First-principles data

We ran PET-OMat-S+D3(BJ) (machine-learned potential) on Ga$_{5}$PAs$_{3}$Sb in R3m and found that its single-crystal elastic constant C44 is 33.43 GPa, its Voigt-Reuss-Hill Poisson ratio ν$_{VRH}$ is 0.251, its empirically predicted hardness H$_{V}$ is 5.708 GPa, its longitudinal sound speed in the polycrystalline material is 4.706 km/s, its speed of sound (shear waves, polycrystal) is 2.714 km/s and its θ$_{D}$ from the mean sound velocity is 313.2 K.

When Zr$_{3}$Te in Pm$\bar{3}$n is calculated with r²SCAN, the crystal density is 7.569 g/cm^3, the mean nearest-neighbour distance is 2.885 Å, the lattice constant a is 5.605 Å and the avg. NN distance at the Zr site (14 neighbors) is 3.257 Å.

We ran PBEsol on LaYAgAl in P4mm (on the lattice of LaYAgZn) and found that its average DOS within approximately ±0.2 eV of the Fermi level is 0.799 states/eV per atom, its average electron speed at the Fermi level is 2.724 10⁵ m/s, its Drude plasma energy ħω_p averaged over directions is 3.299 eV, its free-carrier plasma energy in the ab plane is 3.420 eV, its Drude plasma energy ħω_p along the c axis is 3.041 eV and its directionally averaged resistivity–mean free path product is 17.72 10⁻¹⁶ Ω m².

When NiSnP in F$\bar{4}$3m is calculated with HSE06 (remark: doubtful: it includes the strain energy of another functional's geometry), the ΔH$_{f}$ is -0.02 eV atom⁻¹.

We ran r²SCAN on cadmium zirconate (CdZrO$_{3}$) in Pnma (at the lattice parameters of CaZrO$_{3}$) (remark: without LO-TO splitting) and found that its highest phonon wavenumber at q = 0 (without LO–TO splitting) is 735 cm^-1.

When trigonal silver dicyanamide (AgC$_{2}$N$_{3}$) (uniaxial [1$\bar{1}$00] strain of +3%) is calculated with r²SCAN+D4, the strain energy is 0.452 meV per atom and the longitudinal stress in uniaxial tension (+) or compression (−) is 0.346 GPa.

When CdZn$_{3}$O$_{4}$ in R3m is calculated with PET-MAD-S 1.6 (machine-learned potential), the bulk modulus K is 133 GPa.

When RbNa$_{2}$SbSeS$_{3}$ in Cm (at the lattice parameters of CsNa$_{2}$SbSeS$_{3}$) is calculated with HSE06, the computed smallest direct gap is 3.217 eV.

We ran PBEsol on NaLi$_{2}$BrI$_{2}$ in I4/mmm (pressurized to 1 GPa) and found that its lowest optical phonon frequency at Γ (imaginary shown as negative) is 45.31 cm^-1, its mean high-frequency relative permittivity is 3.913, its long-wavelength refractive index n$_{∞}$ averaged over polarisation directions is 1.978 and its n$_{e}$ − n$_{o}$ is -0.023.

When Li$_{2}$TaNbO$_{6}$ in Amm2 (under biaxial strain of +1% in the (001) plane, other dimensions fixed) is calculated with HSE06, the computed smallest direct gap is 5.090 eV.

When Sn$_{3}$Si$_{4}$Ge$_{2}$C$_{3}$ in Cm is calculated with r²SCAN, the crystal density is 4.858 g/cm^3, the mean nearest-neighbour distance is 2.122 Å, the lattice constant a is 6.451 Å, the unit-cell parameter b is 11.17 Å, the lattice parameter c is 6.527 Å and the β (conventional cell) is 109.2 °.

When Ta$_{5}$Ni$_{2}$ in I4/mmm (at the lattice parameters of Ta$_{5}$Pd$_{2}$) is calculated with PBEsol, the lowest optical phonon frequency at Γ (imaginary shown as negative) is 56.04 cm^-1.

When GaAl$_{4}$P$_{5}$ in I$\bar{4}$ (under biaxial strain of +1.6% in the (001) plane, other dimensions fixed) is calculated with PBEsol, the computed band gap is 1.42 eV.

When Ga$_{3}$B$_{2}$As$_{5}$ in I$\bar{4}$m2 is calculated with r²SCAN, the ΔH$_{f}$ is -0.15 eV atom⁻¹.

When Y5LaN6 in C2/m is calculated with PET-MAD-S 1.6 (machine-learned potential), the ΔH$_{f}$ is -1.92 eV atom⁻¹.

We ran r²SCAN on TiNiCuAl in P$\bar{6}$m2 (at the lattice parameters of ZrNiCuAl) and found that its average DOS within approximately ±0.2 eV of the Fermi level is 0.663 states/eV per atom.

When barium aluminum niobate (Ba$_{2}$AlNbO$_{6}$) in Fm$\bar{3}$m is calculated with PBEsol, the bulk modulus K is 173 GPa.

We ran TASK on WMo$_{3}$S$_{4}$Se$_{2}$Te$_{2}$ in P3m1 and found that its computed band gap is 0.00 eV.

We ran PET-OMat-S (machine-learned potential) on Ga$_{2}$Al$_{2}$AsBi$_{3}$ in P3m1 and found that its single-crystal elastic constant C44 is 19.12 GPa, its Voigt-Reuss-Hill Poisson ratio ν$_{VRH}$ is 0.261, its longitudinal sound speed in the polycrystalline material is 3.409 km/s, its speed of sound (shear waves, polycrystal) is 1.938 km/s and its θ$_{D}$ from the mean sound velocity is 203.7 K.

When Hg2Zn4TeSSe4 in C2 (+2.4% shear strain between [100] and [010]) is calculated with PBEsol+D3(BJ), the computed smallest direct gap is 0.226 eV.

When silver aluminate (AgAlO$_{2}$) in Pna2$_{1}$ is calculated with PBEsol (remark: doubtful), the mean high-frequency relative permittivity is 4.506 and the long-wavelength refractive index n$_{∞}$ averaged over polarisation directions is 2.123.

When Li$_{2}$AgBiCl$_{6}$ in R3 is calculated with r²SCAN (remark: without LO-TO splitting), the highest phonon wavenumber at q = 0 (without LO–TO splitting) is 264 cm^-1.

We ran PBEsol on cubic BaFeO3 in Pm-3m (+1.2% biaxial strain in the (111) plane) and found that its average DOS within approximately ±0.2 eV of the Fermi level is 0.230 states/eV per atom, its near-E$_{F}$ spin polarization is -20.58 %, its largest atomic spin magnetic moment is 2.780 Bohr magnetons, its strain energy is 3.862 meV per atom and its average in-plane stress (tensile positive) is 4.233 GPa.

When Y$_{3}$Pt$_{2}$Ga in P4/mmm is calculated with HSE06 (remark: without LO-TO splitting), the highest phonon wavenumber at q = 0 (without LO–TO splitting) is 199 cm^-1.

When InGa3Sb4 in Pm is calculated with MACE-MPA-0+D3(BJ) (machine-learned potential), the θ$_{D}$ from the mean sound velocity is 222.2 K.

When CrCu$_{3}$TeSe$_{3}$ in R3m is calculated with HSE06, the average volume per atom is 24.0 Å3/atom.

When silicon telluride (Si$_{2}$Te$_{3}$) in R$\bar{3}$m (at the lattice parameters of Ge$_{2}$Te$_{3}$) is calculated with r²SCAN+rVV10, the mean nearest-neighbour distance is 2.766 Å and the avg. NN distance at the Si site (6 neighbors) is 2.811 Å.

In the lab, AgGaS2 (I-42d) shows a volume of 21.30 Å³/atom (diffraction). We ran PBEsol on chalcopyrite silver thiogallate and found that its average volume per atom is 20.9 Å3/atom.

We ran RPA@r²SCAN on AlSbSiSe in P3m1 and found that its ΔH$_{f}$ is -0.40 eV atom⁻¹.

When MoCu in P4/mmm is calculated with r²SCAN, the average DOS within approximately ±0.2 eV of the Fermi level is 0.677 states/eV per atom, the average electron speed at the Fermi level is 5.940 10⁵ m/s, the Hill-averaged shear modulus G$_{H}$ is 54.88 GPa, the VRH-averaged elastic modulus E is 151.7 GPa, the single-crystal elastic constant C11 is 377.4 GPa and the single-crystal elastic constant C12 is 126.7 GPa.

We ran PET-MAD-S 1.6+D3(BJ) (machine-learned potential) on InGa$_{2}$Al$_{3}$Sb$_{6}$ in P3m1 and found that its single-crystal elastic constant C44 is 22.26 GPa, its Voigt-Reuss-Hill Poisson ratio ν$_{VRH}$ is 0.283, its empirically predicted hardness H$_{V}$ is 3.830 GPa, its longitudinal sound speed in the polycrystalline material is 4.110 km/s, its speed of sound (shear waves, polycrystal) is 2.260 km/s and its θ$_{D}$ from the mean sound velocity is 242.2 K.

When Ca$_{2}$HfZrO$_{6}$ in C2/m is calculated with PBEsol, the bulk modulus K is 147 GPa.